Compound; Symmetry; Case; measured; Functional; Remark; Result
BiSSbSeTe; Cm, no. 8; biaxially strained by +2% in the (100) plane; -; r2SCAN+D3(BJ); without LO-TO splitting; highest optical phonon frequency at Γ 224 cm^-1
O₂Sr; Cmcm, no. 63; biaxially strained by +1% in the (001) plane; unstrained O2Sr (I4/mmm): volume 13.76 Å³/atom (diffraction); r2SCAN+D3(BJ); -; atomic volume 17.4 A^3/atom
2H-NbS₂; -; -; -; GFN1-xTB (tight binding); doubtful: it relaxed to a cell whose proportions differ from the given one's by over 8%; atomic volume 15.6 A^3/atom
Y6AlSn; P4/mmm; -; -; r²SCAN; -; resistivity ρ at 300 K 107.1 μΩ cm
LaPd2PtAuAg; Cm; -; -; PET-MAD-S 1.6 (machine-learned potential); -; atomic volume 19.1 A^3/atom
AlAsInSb; P3m1, no. 156; -; -; PET-OMat-S (machine-learned potential); -; atomic volume 29.9 A^3/atom
AsIn₄PSb₂; I-4, no. 82; [001] axis strained by +2%, remaining dimensions unchanged; -; GGA-PBEsol; -; "total energy per atom referenced to zero strain 2.644 meV/atom; axial stress under uniaxial loading (tensile positive) 1.374 GPa"
Nb2WZn; P4/mmm; -; -; PET-OMat-S (machine-learned potential); -; atomic volume 16.8 A^3/atom